Simulation summary

## AgBF4 (silver(I) tetrafluoroborate) (space group Pnma)
r²SCAN+rVV10 results
ρ: 4.72 g/cm3
energy relative to the most stable decomposition products: -121 meV atom⁻¹
cohesive energy Ec: 4.71 eV per atom

## Sr3(BO3)2 (space group R-3c)
DFT (r2SCAN) results
ρ: 4.26 g/cm3
energy relative to the most stable decomposition products: -80 meV atom⁻¹
cohesive energy Ec: 6.24 eV per atom

## GaZn3AgS5 (space group P1)
an optimally tuned hybrid (PBE-based, with a spin-orbit correction) results
calculated smallest vertical gap minus fundamental gap at the optimally tuned hybrid level: 0.00 eV

## tetragonal thallium monoselenide
r²SCAN+rVV10 results
volume: 28.4 A^3/atom
observed: volume = 28.02 Å³/atom (diffraction)